Computed values

We ran r2SCAN-L on FeBe3 in P4/mmm, #123 (-0.8% [110] uniaxial strain) (remark: not the ground state; doubtful: it relaxed to a cell whose proportions differ from the given one's by over 8%) and found that its volume is 8.5 Å³ per atom. We ran r2SCAN meta-GGA on AlP in P42/mnm (+1.5% uniaxial strain along [001]) and found that its volume is 21.5 Å³ per atom. When Zr3WIn2C2 in P3m1, #156 is calculated with HSE06 hybrid DFT, the volume is 17.1 Å³ per atom. We ran r2SCAN+rVV10 on Mg3ScS4 in Cmmm and found that its volume is 17.6 Å³ per atom. When MgCd3SeTe3 in Pm is calculated with DFT (PBEsol), the volume is 32.3 Å³ per atom. When hexagonal Na3P is calculated with PET-OMAD-S (machine-learned potential), the volume is 23.2 Å³ per atom. Experimentally, it has a volume of 23.32 Å³/atom (165 K, diffraction). We ran r2SCAN meta-GGA on CaInAlGe2 in P3m1, #156 and found that its volume is 23.4 Å³ per atom. We ran r2SCAN+D3(BJ) on hexagonal GaTe in P63/mmc, #194 and found that its volume is 30.5 Å³ per atom. In the lab, GaTe (C2/m) shows a volume of 29.94 Å³/atom (diffraction). We ran rVV10 on WPtS2Se2 in C2/m (remark: doubtful: it relaxed to a cell whose proportions differ from the given one's by over 8%) and found that its volume is 20.9 Å³ per atom. We ran r2SCAN meta-GGA on Ba3Sc2Cu2O5S2 in I4/mmm, #139 (-1.5% [001] uniaxial strain) and found that its volume is 16.5 Å³ per atom. We ran DFT (PBEsol) on α-SnS (remark: doubtful: it relaxed to a cell whose proportions differ from the given one's by over 8%) and found that its volume is 23.3 Å³ per atom. In experiments on it, the volume is 24.54 Å³/atom (diffraction). When Hf2WPd in Cmmm is calculated with HSE06 hybrid DFT, the volume is 18.3 Å³ per atom.